Benchmark for KNO3 (R3m)

Lattice constant c: calculated: PBEsol 9.01 Å; r2SCAN 8.692 Å; PBE 9.427 Å | measured: 9.156 Å (diffraction); 8.992 Å (298 K, diffraction); 8.825 Å (single crystal, 123 K, single-crystal X-ray diffraction)
Lattice constant a: calculated: PBE 5.522 Å; r2SCAN 5.454 Å; PBEsol 5.41 Å | measured: 5.487 Å (diffraction)
Polarization: calculated: r2SCAN 12.2 μC/cm² | measured: 8 μC/cm² (spontaneous polarisation, along [001])
Volume: calculated: PBEsol 15.32 Å³/atom; r²SCANh 15.07 Å³/atom; r2SCAN 15.09 Å³/atom; r²SCAN+D3(BJ) 14.41 Å³/atom; SevenNet-0 (machine-learned potential) 16.38 Å³/atom; rMS-RPBEl 18.6 Å³/atom; CHGNet 0.3.0 (machine-learned potential) 16.59 Å³/atom; MACE-MPA-0 (machine-learned potential) 16.68 Å³/atom; LDA 13.26 Å³/atom; rev-vdW-DF2 15.06 Å³/atom; HSE06 16.15 Å³/atom; PBE 16.6 Å³/atom; HSE12s 15.79 Å³/atom; PET-MAD-S 1.6+D3(BJ) (machine-learned potential) 14.41 Å³/atom | measured: 15.53 Å³/atom (298 K, diffraction); 15.92 Å³/atom (diffraction); 15.04 Å³/atom (123 K, diffraction)